First-principles data

monoclinic HfNiPd2Si4 (#6) by GGA-PBEsol => calculated VBM–CBM gap 0.00 eV
orthorhombic As2GeK2 (#72), +3% biaxial strain in the (001) plane, other dimensions held by GGA-PBEsol => calculated VBM–CBM gap 0.79 eV
trigonal CaO2Zn (#156), +2% biaxial strain in the (0001) plane, other dimensions held by PBE0@PBE => calculated VBM–CBM gap 4.48 eV
rhombohedral CCu2Mg2O (#160) by GGA-PBEsol => calculated VBM–CBM gap 0.00 eV
trigonal Cu2GaO4Sc (#164), -1.6% uniaxial strain along [0001] by HSE => calculated VBM–CBM gap 2.58 eV
trigonal CeCu2LaSn2 (#164), +3% biaxial strain in the (11-20) plane by GGA-PBE => calculated VBM–CBM gap 0.00 eV
ordered GaTe0.5Se0.25S0.25, sheet by GGA-PBEsol => calculated VBM–CBM gap 0.98 eV
InGa2N3 (R3), +2.4% biaxial strain in the (0001) plane by mBJ => calculated VBM–CBM gap 1.74 eV
trigonal Al3B3N4Sb2 (#156) by rVV10 => calculated VBM–CBM gap 0.00 eV
cubic CdO (cadmium oxide) (#225) by rSCAN => calculated VBM–CBM gap 0.00 eV; vs lab value: optical gap 2.1 eV (mostly optical gaps, may exceed electronic gap)
tetragonal LiBS2 (lithium metathioborate) (#122) by GGA-PBE => calculated VBM–CBM gap 2.51 eV
B1 rubidium fluoride by GW (G0W0 from LDA) => calculated VBM–CBM gap 9.08 eV; vs lab value: band gap 10.3 eV
MgNi2O3 (P-3m1), -2% biaxial strain in the (0001) plane by GGA-PBEsol (remark: doubtful) => calculated VBM–CBM gap 0.25 eV
monoclinic B4CuFe2Pt (#6) by SCAN => calculated VBM–CBM gap 0.00 eV
tetragonal ordered Al0.75In0.25N (#139), +2.4% uniaxial strain along [001] by HSE06@PBE => calculated VBM–CBM gap 3.19 eV
monoclinic HfN2OSi (#8) by DFT-LDA => calculated VBM–CBM gap 2.97 eV
ordered Bi2Se0.5Te2.5, sheet, +2% uniaxial strain along a shortest lattice vector by HSE06@PBE => calculated VBM–CBM gap 1.32 eV
wurtzite ZnS (P63mc), -3.6% biaxial strain in the (11-20) plane, other dimensions held by GGA-PBE => calculated VBM–CBM gap 2.38 eV; vs lab value: unstrained ZnS (2H, P63mc): band gap 3.91 eV (2 K, gap at Gamma)
m-lithium zirconate, +3% biaxial strain in the (001) plane, other dimensions held by HSE06@PBE => calculated VBM–CBM gap 5.80 eV; vs lab value: unstrained Li2ZrO3 (C2/c): smallest direct gap 5.5 eV (powder, UV-vis diffuse reflectance)
hexagonal ordered ScGa0.5Al0.5O3 (#187), -2.25% uniaxial strain along [1-100], other dimensions held by B3LYP => calculated VBM–CBM gap 5.51 eV
rhombohedral S8Sn3Ti (#166), +3% uniaxial strain along [11-20], other dimensions held by r²SCAN => calculated VBM–CBM gap 0.71 eV
hexagonal P4Si3 (#176) by HSE (remark: doubtful: the step to a band edge, which was taken from another method's bands, may not hold here) => calculated VBM–CBM gap 0.55 eV
1T-hafnium diselenide (#164) by B3LYP => calculated VBM–CBM gap 1.50 eV; vs lab value: band gap 1.24 eV (300 K, transmittance and thermoreflectance)
tetragonal NTaV (#129) by GGA-PBE => calculated VBM–CBM gap 0.00 eV
2H-tungsten diselenide (#194) by GGA-PBE => calculated VBM–CBM gap 0.87 eV; vs lab value: band gap 1.2 eV (2H)
RuWO5 (Amm2), -0.75% biaxial strain in the (100) plane by r²SCAN => calculated VBM–CBM gap 0.00 eV
MgZn2O3 (P3m1), at 12 GPa by GGA-PBEsol => calculated VBM–CBM gap 1.33 eV; vs lab value: MgZn2O3 (alloy, P63mc): band gap 3.99 eV (film, optical transmission)
cubic INa3S (#221) by r²SCAN+D4 => calculated VBM–CBM gap 3.17 eV
La2TiMnO6 (P4/mmm) by PBE+U => calculated VBM–CBM gap 0.00 eV
Sn2SeTe3 (P3m1), on the lattice of Mo2SeTe3 by PBE+D3(BJ) => calculated VBM–CBM gap 0.00 eV
WMo3O12 (Pm) by HSE06@PBE => calculated VBM–CBM gap 2.92 eV
anatase-type zirconia, on the lattice of SnO2 by GW (G0W0 from PBE) => calculated VBM–CBM gap 5.53 eV; vs lab value: unstrained ZrO2 (phase not stated): band gap 5.8 eV